* SnSi3 in Fmm2, +1.5% biaxial strain in the (010) plane: DFT-PBEsol (remark: without LO-TO splitting) highest optical phonon frequency at Γ 466 cm^-1
* Sr₂PbO₄ (strontium orthoplumbate) in Pbam: DFT-PBE calculated smallest valence-to-conduction band gap at the same k-point 1.517 eV [observed: band gap = 1.75 eV (orthorhombic Pbam, powder, 300 K, UV-Vis diffuse reflectance)]
* B2 iron monoaluminide, (110) biaxial strain, ε = -2%: DFT-PBE net magnetic moment μ 0.35 μB per atom
* As in Cmce, +3% uniaxial strain along [001]: LDA (VWN) near-Fermi-level density of states (DOS, window half-width ≈ 0.2 eV) 0.072 states/eV per atom
* Zr₄Nb₂C₃N₃ in P3̄m1, 33% unlike-species pairs, P3̄m1 ordering: PET-OMat-S (machine-learned potential) enthalpy of formation -1.21 eV/atom
* RuIrNiCu in Pmm2, uniaxial [100] strain of -0.5%: DFT-PBE longest Ni–neighbour distance in the first coordination sphere 2.684 angstrom
* SnGeSi4O12 in C2, +2% biaxial strain in the (001) plane, other dimensions held: DFT-PBE average electron effective mass 0.67 m0
* LiAg₂FeF₆ in P2₁/c: PBE+U enthalpy of formation -2.20 eV/atom
* BiMnO₃ (bismuth manganese trioxide) in R3: DFT-PBEsol (remark: not the ground state; doubtful) largest local magnetic moment (spin contribution) 3.689 Bohr magnetons [observed: BiMnO3 (monoclinic perovskite, C2): ordered moment = 3.2 μB (for Mn, 20 K, neutron powder diffraction)]
* dicesium tin hexaiodide double perovskite, uniaxial [001] strain of +2%: DFT-r2SCAN mass per unit volume 4.553 g/cm3, mean distance to the closest neighbouring atom 3.169 angstrom, shortest I–X distance (X in the first shell) 2.882 angstrom, longest I–neighbour distance in the first coordination sphere 2.896 angstrom, mean lateral strain ε_lat -0.603 %
* LiCo6B4 in P-6m2: WC (remark: doubtful: it includes the strain energy of another functional's geometry) enthalpy of formation -0.21 eV/atom
* BaAg₂S₂ in P3̄m1: DFT-PBE enthalpy of formation -0.88 eV/atom
* ReSeTe in P6̄m2: rVV10 net magnetic moment μ 0.10 μB per atom
* Ru₃Pt in Pmm2: DFT-PBEsol volume 13.7 Å^3/atom
* CdZnSSe in P3m1: DFT-r2SCAN volume 23.9 Å^3/atom
* AuTlS₂ in P3m1: PBE+D3(BJ) volume 25.3 Å^3/atom
* HfWO5 in Pmm2: DFT-PBE calculated smallest valence-to-conduction band gap at the same k-point 0.305 eV
* MoSi2-type Hf₂Cu in I4/mmm: DFT-PBE near-Fermi-level density of states (DOS, window half-width ≈ 0.2 eV) 0.508 states/eV per atom, Fermi velocity averaged over the Fermi surface 3.711 10⁵ m/s
* Ba3SnTi2O9 in P4/mmm, at 15 GPa: DFT-PBEsol (remark: doubtful) hole effective mass (harmonic mean over directions) 1.114 m0
* tetragonal potassium chlorostannate, (001) biaxial strain, ε = +2.4%: DFT-PBE E_strain 1.225 meV per atom, mean biaxial stress (tension positive) 0.254 GPa
* GeSb₂Se₂Te₂, sheet: DFT-r2SCAN ionisation energy 4.95 eV
* Fe₄WTeO₁₂ in Cmmm: PET-OMat-S (machine-learned potential) volume 11.2 Å^3/atom
* Hg2SSe in R3m: Stillinger-Weber (force field) elastic constant C44 19.19 GPa, Poisson's ratio (Hill) 0.340, longitudinal sound velocity v_l (polycrystalline) 3.313 km/s, S-wave velocity of the polycrystalline material 1.631 km/s, Debye temperature derived from elastic moduli 182.7 K
* TaNb₃C₃ in R3m, (0001) biaxial strain, ε = +1%: DFT-r2SCAN near-Fermi-level density of states (DOS, window half-width ≈ 0.2 eV) 0.294 states/eV per atom, E_strain 4.317 meV per atom, mean biaxial stress (tension positive) 5.453 GPa
* Ag₃Cu₃Sn₂ in Pm, (100) biaxial strain, ε = +1%: MACE-MPA-0 (machine-learned potential) volume 17.0 Å^3/atom
* Mg3CdZn2S6 in Pm: DFT-r2SCAN hole effective mass (harmonic mean over directions) 0.634 m0
* chalcostibite CuSbS2 in Pnma, +1.6% biaxial strain in the (001) plane, other dimensions held: DFT-PBE hole effective mass (harmonic mean over directions) 2.768 m0, E_strain 3.418 meV per atom, mean biaxial stress (tension positive) 1.687 GPa
* LaAlO₃ (lanthanum aluminium oxide) in I4/mcm, (001) biaxial strain, ε = +2%: PBE0@PBE calculated band gap E_g 6.15 eV [observed: unstrained LaAlO3 (perovskite, R-3c): band gap = 5.6 eV]
* vanadium(IV) oxide(B) in C2/m, uniaxial [100] strain of -3%: DFT-PBEsol longest O–neighbour distance in the first coordination sphere 2.327 angstrom, mean lateral strain ε_lat 1.050 %
* ScAlO₃ (scandium orthoaluminate) in Cm, (100) biaxial strain, ε = -0.75%: PET-OMat-S+D3(BJ) (machine-learned potential) volume 11.1 Å^3/atom [observed: unstrained ScAlO3 (Pnma): volume = 9.30 Å³/atom (293 K, diffraction)]
* TiCo2Al2 in I4/mmm: DFT (LDA) near-Fermi-level density of states (DOS, window half-width ≈ 0.2 eV) 0.948 states/eV per atom, spin polarisation in the vicinity of the Fermi level -20.99 %, largest local magnetic moment (spin contribution) 1.206 Bohr magnetons
* Ba2BiNbO6 in P4/mmm: DFT-PBEsol a-axis lattice constant 4.279 angstrom, lattice parameter c 8.547 angstrom, mass per unit volume 7.135 g/cm3, mean distance to the closest neighbouring atom 2.246 angstrom, shortest Ba–X distance (X in the first shell) 3.009 angstrom, longest Ba–neighbour distance in the first coordination sphere 3.039 angstrom